DFT results

Ba2ZrSnSe6 [P4/mmm] was studied in PBEsol, where its density equals 5.529 g/cm³, its mean distance to the nearest neighbour equals 2.823 Å, its lattice constant a equals 5.227 Å, its lattice constant c equals 10.54 Å and its mean distance from the Se site to its 2 nearest neighbours equals 2.620 Å. Within PBE, δ-tungsten mononitride is found to have a density of 15.89 g/cm³, a mean distance to the nearest neighbour of 2.202 Å, a lattice constant a of 2.868 Å, a lattice constant c of 2.902 Å and a mean distance from the W site to its 6 nearest neighbours of 2.202 Å. In the lab, it shows a density of 15940 kg/m³ (hexagonal) and a = 2.893, c = 2.826 Å (delta, hexagonal). Cs2PbSe3 [C2/m] (at 1.5 GPa) was studied in PBEsol, where its density equals 5.631 g/cm³, its mean distance to the nearest neighbour equals 2.887 Å, its shortest distance from Pb to its first shell of neighbours equals 2.575 Å, its longest distance from Pb to its first shell of neighbours equals 2.727 Å and its change in volume equals -13.14 %. MgIn2GeO6 [P-6m2] was studied in r2SCAN, where its density equals 5.939 g/cm³, its mean distance to the nearest neighbour equals 1.955 Å, its lattice constant a equals 3.432 Å, its lattice constant c equals 11.58 Å and its mean distance from the Mg site to its 5 nearest neighbours equals 2.014 Å. Within PBEsol, niobium(V) oxide [P2/m] is found to have a density of 4.599 g/cm³, a mean distance to the nearest neighbour of 1.919 Å, a lattice constant a of 3.830 Å, a lattice constant b of 3.847 Å, a lattice constant c of 6.751 Å and a β of the conventional cell of 105.2 °. As measured, it has a density of 4.55 g/cm³ (H-Nb2O5) and a = 21.08, b = 3.83, c = 19.33 Å (298 K, powder X-ray diffraction, on the paper's own axes). BaFe2HfO6 [R32] was studied in r2SCAN, where its density equals 7.203 g/cm³, its mean distance to the nearest neighbour equals 2.025 Å, its lattice constant a equals 5.541 Å, its lattice constant c equals 13.62 Å and its mean distance from the Ba site to its 3 nearest neighbours equals 2.520 Å. Te<sub>3</sub>MoO<sub>12</sub> [P4/m] was studied in PBEsol, where its density equals 5.368 g/cm³, its mean distance to the nearest neighbour equals 1.899 Å, its lattice constant a equals 5.230 Å, its lattice constant c equals 7.584 Å and its mean distance from the Te site to its 5 nearest neighbours equals 1.909 Å. Within PBEsol, ThCr2Si2-type LaCo2P2 [I4/mmm] is found to have a density of 6.884 g/cm³, a mean distance to the nearest neighbour of 2.371 Å, a lattice constant a of 3.726 Å, a lattice constant c of 11.07 Å and a mean distance from the Co site to its 4 nearest neighbours of 2.191 Å. In the lab, it shows a = 3.815, c = 11.04 Å. Within PBEsol, Rb<sub>3</sub>BrI<sub>2</sub> [P4/mmm] is found to have a density of 4.204 g/cm³, a mean distance to the nearest neighbour of 3.675 Å, a lattice constant a of 4.266 Å, a lattice constant c of 12.81 Å and a mean distance from the Rb site to its first shell of neighbours of 3.879 Å. Within PBE, RuCo3 [Cmc21] is found to have a density of 9.992 g/cm³, a mean distance to the nearest neighbour of 2.491 Å, a lattice constant a of 8.144 Å, a lattice constant b of 5.105 Å, a lattice constant c of 4.442 Å and a mean distance from the Ru site to its 12 nearest neighbours of 2.542 Å. ordered In<sub>0.5</sub>Ga<sub>0.5</sub>As [Aem2] was studied in r2SCAN, where its density equals 5.450 g/cm³, its mean distance to the nearest neighbour equals 2.500 Å, its lattice constant a equals 8.348 Å, its lattice constant b equals 8.325 Å and its lattice constant c equals 11.73 Å. LiMg<sub>6</sub>CrO<sub>8</sub> [P4/mmm] was studied in PBE, where its density equals 3.665 g/cm³, its mean distance to the nearest neighbour equals 2.047 Å, its lattice constant a equals 4.193 Å, its lattice constant c equals 8.574 Å and its mean distance from the Cr site to its 6 nearest neighbours equals 2.054 Å. YLaSi<sub>2</sub>O<sub>7</sub> [C2] was studied in PBEsol, where its density equals 4.382 g/cm³, its mean distance to the nearest neighbour equals 1.758 Å, its lattice constant a equals 7.067 Å, its lattice constant b equals 9.135 Å, its lattice constant c equals 4.734 Å and its β of the conventional cell equals 100.9 °. Pb<sub>3</sub>Ge [C2/m] was studied in PBEsol, where its density equals 10.59 g/cm³, its mean distance to the nearest neighbour equals 3.092 Å, its lattice constant a equals 11.15 Å, its lattice constant b equals 10.97 Å, its lattice constant c equals 3.559 Å and its β of the conventional cell equals 90.16 °. Within PBEsol, CdZn<sub>2</sub>Te<sub>3</sub> [C222] is found to have a density of 6.511 g/cm³, a mean distance to the nearest neighbour of 2.684 Å, a lattice constant a of 4.250 Å, a lattice constant b of 7.662 Å, a lattice constant c of 9.806 Å and a mean distance from the Zn site to its 4 nearest neighbours of 2.667 Å. Mn<sub>2</sub>PCl [R-3m] was studied in PBEsol (remark: not the ground state), where its density equals 4.700 g/cm³, its mean distance to the nearest neighbour equals 2.394 Å, its lattice constant a equals 3.578 Å, its lattice constant c equals 16.85 Å and its mean distance from the Cl site to its 6 nearest neighbours equals 2.810 Å. TiVW2N2 [C2221] was studied in r2SCAN, where its density equals 11.88 g/cm³, its mean distance to the nearest neighbour equals 2.076 Å, its lattice constant a equals 5.965 Å, its lattice constant b equals 7.773 Å and its lattice constant c equals 5.965 Å. Within r2SCAN, HfTi2TaSi4 [Pmmm] is found to have a density of 7.556 g/cm³, a mean distance to the nearest neighbour of 2.598 Å, a lattice constant a of 3.651 Å, a lattice constant b of 4.543 Å, a lattice constant c of 7.520 Å and a mean distance from the Ta site to its 10 nearest neighbours of 2.828 Å. Ge<sub>11</sub>C [Cm] was studied in PBE, where its density equals 5.140 g/cm³, its mean distance to the nearest neighbour equals 2.333 Å, its lattice constant a equals 20.50 Å, its lattice constant b equals 3.953 Å, its lattice constant c equals 6.855 Å and its β of the conventional cell equals 109.3 °. Within PBE, HfGeO4 [I-4m2] is found to have a density of 6.943 g/cm³, a mean distance to the nearest neighbour of 1.943 Å, a lattice constant a of 3.845 Å, a lattice constant c of 10.20 Å and a mean distance from the Ge site to its 6 nearest neighbours of 1.942 Å. CeZnSbO [P4/nmm] was studied in LDA, where its density equals 7.470 g/cm³, its mean distance to the nearest neighbour equals 2.507 Å, its lattice constant a equals 4.061 Å, its lattice constant c equals 9.254 Å and its mean distance from the Ce site to its 4 nearest neighbours equals 2.332 Å. Experiment gives it a = 4.198, c = 9.474 Å (powder, 293 K, X-ray diffraction). SnSTe [P-3m1] was studied in PBE+D3(BJ), where its density equals 5.762 g/cm³, its mean distance to the nearest neighbour equals 2.773 Å, its lattice constant a equals 3.846 Å, its lattice constant c equals 12.53 Å and its mean distance from the Sn site to its 6 nearest neighbours equals 2.960 Å. Within PBEsol, Sr<sub>2</sub>CoTeO<sub>6</sub> [I4/m] is found to have a density of 6.153 g/cm³, a mean distance to the nearest neighbour of 2.084 Å, a lattice constant a of 5.549 Å, a lattice constant c of 8.024 Å and a mean distance from the Co site to its 6 nearest neighbours of 2.045 Å. B2 ruthenium aluminide [Pm-3m] (-1.6% strain applied along the [001] axis) was studied in PBEsol, where its density equals 8.116 g/cm³, its mean distance to the nearest neighbour equals 2.572 Å, its shortest distance from Al to its first shell of neighbours equals 2.572 Å, its longest distance from Al to its first shell of neighbours equals 2.572 Å and its mean transverse strain equals 0.517 %. Experimentally, unstrained RuAl (CsCl type (B2), Pm-3m) has a density of 7.87 g/cm³ (theoretical density). Within PBEsol, ZrNiSi<sub>2</sub> [P4mm] is found to have a density of 5.862 g/cm³, a mean distance to the nearest neighbour of 2.455 Å, a lattice constant a of 3.814 Å, a lattice constant c of 4.013 Å and a mean distance from the Ni site to its 7 nearest neighbours of 2.538 Å. ordered GaTe<sub>0.25</sub>Se<sub>0.25</sub>S<sub>0.5</sub> [Fmm2] was studied in PBEsol, where its density equals 5.043 g/cm³, its mean distance to the nearest neighbour equals 2.549 Å, its lattice constant a equals 6.197 Å, its lattice constant b equals 10.70 Å, its lattice constant c equals 10.91 Å and its mean distance from the Ga site to its first shell of neighbours equals 2.980 Å. Sr2ZrTiO6 [Fm-3m] was studied in r2SCAN, where its density equals 5.209 g/cm³, its mean distance to the nearest neighbour equals 2.146 Å, its lattice constant a equals 8.058 Å and its mean distance from the Sr site to its 8 nearest neighbours equals 2.850 Å. ordered Hg<sub>0.5</sub>Zn<sub>0.5</sub>SnO<sub>2</sub> [P4mm] was studied in rev-vdW-DF2, where its density equals 7.358 g/cm³, its mean distance to the nearest neighbour equals 2.164 Å, its lattice constant a equals 3.931 Å, its lattice constant c equals 8.285 Å and its mean distance from the Hg site to its 4 nearest neighbours equals 2.917 Å. Sr2HfPbO6 [P4/mmm] was studied in PBEsol, where its density equals 7.592 g/cm³, its mean distance to the nearest neighbour equals 2.227 Å, its lattice constant a equals 5.872 Å, its lattice constant c equals 4.167 Å and its mean distance from the Pb site to its 6 nearest neighbours equals 2.109 Å. Within PBEsol, tetragonal SrHfB4C4 [P4/m] is found to have a density of 6.030 g/cm³, a mean distance to the nearest neighbour of 1.745 Å, a lattice constant a of 5.342 Å, a lattice constant c of 3.449 Å and a mean distance from the Hf site to its 16 nearest neighbours of 2.642 Å. Ba<sub>2</sub>TiSnO<sub>6</sub> [Fm-3m] was studied in PBEsol, where its density equals 6.703 g/cm³, its mean distance to the nearest neighbour equals 2.162 Å, its lattice constant a equals 8.105 Å and its mean distance from the Ti site to its 6 nearest neighbours equals 1.973 Å. Within PBEsol, SiC [Ama2] is found to have a density of 2.998 g/cm³, a mean distance to the nearest neighbour of 1.707 Å, a lattice constant a of 2.874 Å, a lattice constant b of 9.091 Å, a lattice constant c of 6.800 Å and a mean distance from the C site to its 4 nearest neighbours of 1.810 Å. In the lab, SiC (moissanite (hexagonal), P63mc) shows a density of 3.2 g/cm³.